DFT results

When AgInTe2 (I-42d) is calculated with GGA-PBEsol, the volume per atom is 33.0 Å³ per atom. When it is measured, the volume is 33.02 Å³/atom (diffraction).
When CoPtNi₂Si₄ (No. 107) (+1.2% isotropic strain within the (001) plane) is calculated with MACE-MPA-0 (machine-learned potential), the total energy per atom referenced to zero strain is 2.128 meV atom⁻¹ and the average in-plane stress (σxx + σyy)/2 (tensile > 0) is 2.200 GPa.
When LaAlCl₆ (No. 5) is calculated with PET-OMAD-S+D3(BJ) (machine-learned potential) (remark: without LO-TO splitting), the highest-frequency Γ mode without LO–TO splitting is 363 cm-1.
We ran GGA-PBEsol on CoPtAl₂ (No. 146) and found that its DOS within ~0.4 eV of EF is 0.670 states/eV per atom and its ΔE vs. P21 order is -5.807 meV atom⁻¹.